Computed values

MS2 run on ThNi2H2 (space group P6/mmm) finished: average volume per atom = 11.0 Å³ per atom [measured: volume = 10.25 Å³/atom (diffraction)]
DFT-r2SCAN run on Ag2InSn (space group P3m1), ε_biax = -2% in the (0001) plane finished: computed VBM–CBM gap = 0.00 eV
DFT-PBE run on ordered Zr0.5Ti0.5NbSi2 (space group Pmm2), external pressure of 10 GPa finished: distance from silicon to the furthest atom in its first coordination sphere = 2.950 Å, dilatation ΔV/V = -6.326 %
PBE+D3(BJ) run on WVS4 (space group P-6m2), -1% biaxial strain in the (0001) plane finished: N(E) within ~0.2 eV of E_F = 0.322 states/eV per atom, spin polarisation of the electronic states near the Fermi level = -29.72 %, largest atomic spin magnetic moment = 0.649 Bohr magnetons, total energy per atom referenced to zero strain = 2.983 meV atom⁻¹, average in-plane normal stress (+ tensile, − compressive) = -2.713 GPa
PBE+D3(BJ) run on CuZnAs (space group F-43m), ε_biax = +2% in the (001) plane finished: N(E) within ~0.2 eV of E_F = 0.118 states/eV per atom
DFT-PBEsol run on titanium dioxide-II (space group Pbcn) finished: distance from titanium to the furthest atom in its first coordination sphere = 2.086 Å
PET-OMat-S (machine-learned potential) run on MoAl5 (space group P6_322), uniaxial strain ε = +2% along [0001] finished: total energy per atom referenced to zero strain = 4.669 meV atom⁻¹, longitudinal stress in uniaxial tension (+) or compression (−) = 4.991 GPa
DFT-r2SCAN run on ZrSnTe4, ultrathin sheet finished: N(E) within ~0.2 eV of E_F = 0.253 states/eV per atom
PBE+D3(BJ) run on SnSiGe8C2 (space group Cm), +1.6% biaxial strain in the (010) plane, other dimensions held finished: N(E) within ~0.4 eV of E_F = 0.105 states/eV per atom
DFT-PBEsol run on In2Ga3AsN4 (space group P1) finished: computed VBM–CBM gap = 0.22 eV
HSE06@PBE run on ordered Ge2.5Si0.5N4 (space group I-4), ε_biax = +3% in the (001) plane finished: computed VBM–CBM gap = 2.92 eV
DFT (LDA) run on Hf2NbCN2 (space group Imm2) finished: computed VBM–CBM gap = 0.00 eV
PET-OMAD-S (machine-learned potential) run on silver(II) oxide (AgO) (space group P4_2/mmc), ε_biax = +1.6% in the (001) plane finished: min. optical phonon freq. at Γ (imag. as negative) = 116.7 cm⁻¹
WC run on ordered Sn0.5Si2.5Ge2C (space group Pm), ε_biax = -1% in the (001) plane finished: computed VBM–CBM gap = 0.00 eV
DFT-PBE run on Li2FeTe2 (space group P-4m2), -0.5% biaxial strain in the (001) plane (remark: not the ground state) finished: out-of-plane strain normal to (001) = 0.478 %
revPBE run on VPd3Ni2SiGe2 (space group Pm), ε_biax = +1.2% in the (001) plane finished: magnetic moment per atom = 0.19 μB/atom